With SevenNet-0+D3(BJ) (machine-learned potential), we obtain for ordered In₀.₇₅Ga₀.₂₅Te₀.₅Se₀.₅ (P3m1) (uniaxially strained by +0.5% along [1-100]) a cell volume per atom of 31 Å³/atom.
With PBEsol, we obtain for InBSb₂ (P-4m2) (uniaxially strained by -1.5% along [001]) a cell volume per atom of 25 Å³/atom.
With PBE, we obtain for BaPbZrHfO₆ (P4mm) a cell volume per atom of 15 Å³/atom.
Calculations on SbO2 (Fm-3m) with PBEsol yield a cell volume per atom of 12 Å³/atom. As measured, SbO2 (Pna21) has a volume of 12.81 Å³/atom (diffraction).
Calculations on Li₄Cd₂CS₂ (P4/mmm) with PET-MAD-S 1.6 (machine-learned potential) yield a cell volume per atom of 16 Å³/atom.
With r2SCAN, we obtain for Ga₃Te₂S (P-3m1) a cell volume per atom of 23 Å³/atom.
With vdW-DF-C09, we obtain for Ir₇Pt (Cmmm) (under biaxial strain of -2.4% in the (010) plane) a cell volume per atom of 14 Å³/atom.
With PBEsol, we obtain for α-Fe a cell volume per atom of 11 Å³/atom. Experimentally, Fe (Im-3m) has a volume of 11.77 Å³/atom (300 K, diffraction).
With MACE-MPA-0 (machine-learned potential), we obtain for Sn3Ge4Si3 (Cm) a cell volume per atom of 26 Å³/atom.
Calculations on ordered GaP₀.₅As₀.₅ (P3m1) with PBE yield a cell volume per atom of 22 Å³/atom.
Calculations on LaTaTe (P4/nmm) (at 2 gigapascals) with MACE-MPA-0 (machine-learned potential) yield a cell volume per atom of 29 Å³/atom.
Calculations on GeO2 (I41/amd) with MACE-MPA-0+D3(BJ) (machine-learned potential) yield a cell volume per atom of 11 Å³/atom. Experiment gives GeO2 (P42/mnm) a volume of 9.20 Å³/atom (diffraction).